Calculated properties

Th₂Ru₉B₆ in P6/mmm, spin-paired calculation; r²SCAN; ρ: 10.18 g/cm3; atomization energy per atom: 6.61 eV per atom; density of states at the Fermi level: 0.688 per eV per atom
La5NiSn2 in Fmmm; r²SCAN; theoretical band gap: 0.00 eV
ScHSe in P6̄m2; r2SCAN+rVV10; ρ: 5.03 g/cm3; formation energy with respect to competing phases: -74 meV per atom; atomization energy per atom: 4.54 eV per atom
TaSi2 in I4/mmm; r²SCAN; bulk modulus B: 192 GPa; vs measured: TaSi2 (P6422): bulk modulus = 192.5 GPa (295 K, resonant ultrasound spectroscopy)